Computed values

Compound  Space group  System  Method  Remark  Result  experimental value
Nb2Ta2AgLi3O12(100)  Pn-3, No. 201  -  r2SCAN meta-GGA  -  E_vac − E_VBM 6.05 eV  -
VTa3Sr4O12  Im-3m, No. 229  -  r2SCAN meta-GGA  -  minimum principal-axis plasma energy ħω_p,min 2.37 eV; intermediate principal plasma energy normalized to the largest 1; solar absorptance of a flat surface 65 %; T_vis (daylight, 200 nm thick film) 9 %; localised surface plasmon Q factor (−ε1/ε2) for 555 nm light 0.00; reflectivity R(λ = 555 nm) 8 %  -
W2TaB(112)  Pmmn, No. 59  -  r2SCAN meta-GGA  -  WF 4.53 eV  -
BaZn2As2O8  R-3, No. 148  -  HSE06 hybrid DFT  -  theoretical direct gap Eg^dir 4.79 eV  -
FeMnMo6V2(10-14)  R3m, No. 160  -  r2SCAN meta-GGA  -  surface energy per unit area 2.99 J m-2  -
TcMo2C  R-3m, No. 166  -  r2SCAN meta-GGA  -  net magnetic moment μ 0.00 μB/atom  -
Ir2TiZrAs2  P-4m2, No. 115  -  HSE06 hybrid DFT  -  theoretical energy band gap 1.40 eV  -
AlBO3  C2/c, No. 15  -  r2SCAN meta-GGA  -  D_calc 2.68 g/cc; energy relative to competing phases 87 meV atom⁻¹; cohesive energy 6.53 eV atom⁻¹  -
Sn2GaTa5  I4/mcm, No. 140  -  r2SCAN+rVV10  -  volume 17.9 Å³/atom  -
Cs5BiMo4O16  C2/c  -  HSE06 hybrid DFT  -  theoretical direct gap Eg^dir 4.86 eV  -
CdAgPt2(213)  I4/mmm, No. 139  -  r2SCAN meta-GGA  -  WF 4.70 eV  -
HfAl2MgN4  Pc, No. 7  -  r2SCAN meta-GGA  -  heat of formation -1.55 eV atom⁻¹  -
ZnLu2S4  P-3m1, No. 164  -  r2SCAN+rVV10  -  modulus of rigidity 35 GPa; tensile modulus 92 GPa  -
Cu4Hf3Si2(21-30)  P-62m, No. 189  -  r2SCAN meta-GGA  -  surface energy per unit area 2.25 J m-2  -
Ta2Ca2O6F(111)  Fd-3m, No. 227  -  DFT (PBEsol)  perhaps lowered by a distortion  surface energy per unit area 0.83 J m-2  -
Ga3OCl5(1-11)  P-1, No. 2  -  r2SCAN meta-GGA  -  surface energy per unit area 0.05 J m-2  -
V2TbK2RbO8  P-3m1, No. 164  -  HSE06 hybrid DFT  4f levels left out  theoretical direct gap Eg^dir 5.10 eV; theoretical E_gap with SO coupling 4.95 eV  -
Er2O6S(110)  C2/c, No. 15  -  r2SCAN meta-GGA  -  surface energy per unit area 0.94 J m-2  -
NaIO3  R3c  -  r2SCAN meta-GGA  -  hydrostatic piezoelectric coefficient dh 16.7 pC/N; minimum principal strain per unit electric field along the polar axis -3.8 pC/N; maximum shear piezoelectric coefficient 24.3 pC/N; largest squared coupling factor of the thickness-shear mode 13.1 %  -
Pb3CaTe4  Pm-3m, No. 221  temperature: 600, bands: hse06, carriers: holes, doping: 19  AMSET without the carriers' screening of phonons (r2SCAN's bands fitted to HSE06's, with spin-orbit coupling)  -  μh (AMSET, 600 K) 96 cm²/(V s); hole drift mobility along the second-best axis at T = 600 K from AMSET 96 cm²/(V s); polar optical phonon (POP) fraction of intrinsic hole scattering at 600 K 98 %; intrinsic hole–polar-phonon scattering rate at 600 K 100.1 per ps; μp from AMSET at 600 K and 10¹⁹ holes/cm³ 77 cm²/(V s); σ (p = 10¹⁹ cm⁻³, 600 K, AMSET) 124 S/cm  -
Hf2Ta2C2AsP  P-6m2  -  r2SCAN meta-GGA  -  volume 14.5 Å³/atom  -
ScSe2  C2/m, No. 12  -  r2SCAN's bands fitted to HSE06's (with spin-orbit coupling)  -  E_CBM − E_VBM of the bands used (HSE06+SOC) 0.89 eV  -
TiAlScBeO6  Pna21, No. 33  temperature: 300  HSE06 hybrid DFT  -  HSE06 lattice thermal conductivity κ_lat in the c direction at room temperature from the phonon Boltzmann equation 9.77 W/mK  -
InMg2N  P63/mmc, No. 194  -  r2SCAN meta-GGA  -  square root of the Fermi-surface average of v_F² 7.75 10⁵ m/s; plasma energy along the a direction 5.80 eV; ωp,b 5.80 eV; plasma frequency for light polarized along c 2.03 eV  -
Ba3Si4C2  Ibam, No. 72  -  r2SCAN meta-GGA  -  D_calc 3.77 g/cc; cohesive energy 4.80 eV atom⁻¹  -
Ga2Ba3Ge4  P-62m, No. 189  -  r2SCAN meta-GGA  -  volume 27.7 Å³/atom  -
Al3Ru  P42/mnm, No. 136  temperature: 300  Boltzmann equation in PET-MAD, on a structure that the potential relaxed and DFT didn't  -  mean LTC at room temperature (phonon Boltzmann equation, machine-learned force field) 4.56 W/mK; phonon thermal conductivity in the direction of highest conductivity at room temperature from Boltzmann transport calculations with an ML potential 4.92 W/mK; smallest principal value of the MLIP-based BTE lattice thermal conductivity tensor at room temperature 3.84 W/mK; κL anisotropy (max/min) at room temperature from the phonon BTE with an ML potential 1.28; directionally averaged lattice thermal conductivity κL of the isotopically pure crystal at room temperature from the phonon BTE with an ML potential 4.59 W/mK; mode-averaged relative phonon linewidth ⟨Γ/ω⟩ (MLFF + BTE, 300 K) 1.90 %  -
Ti3Al2O9  C2/c, No. 15  -  DD-RSH-CAM  -  theoretical Eg^dir − Eg (DD-RSH-CAM) 0.32 eV  -
ε-SnCu3  Pmmn, No. 59  -  r2SCAN meta-GGA  -  compression modulus 124 GPa  bulk modulus = 113.8 GPa (ultrasonic pulse-echo)
MnGeB2O6  R-3, No. 148  -  r2SCAN+U  -  heat of formation -2.35 eV atom⁻¹  -
C40 MoSi2(11-20)  -  -  r2SCAN meta-GGA  -  surface energy per unit area 2.18 J m-2  -
Mg2VO3  Immm  temperature: 300, grain: 20  HSE06 hybrid DFT  without scattering by spins  maximum directional lattice thermal conductivity κ_lat at room temperature (BTE with HSE06 force constants) 36.59 W/mK; average lattice thermal conductivity without isotope scattering at room temperature from the Boltzmann transport equation using HSE06 34.57 W/mK; phonon thermal conductivity along a at room temperature from the BTE with HSE06 force constants 36.59 W/mK; b-axis lattice thermal conductivity at room temperature (HSE06, phonon BTE) 29.56 W/mK; HSE06 lattice thermal conductivity κ_lat in the c direction at room temperature from the phonon Boltzmann equation 32.73 W/mK  -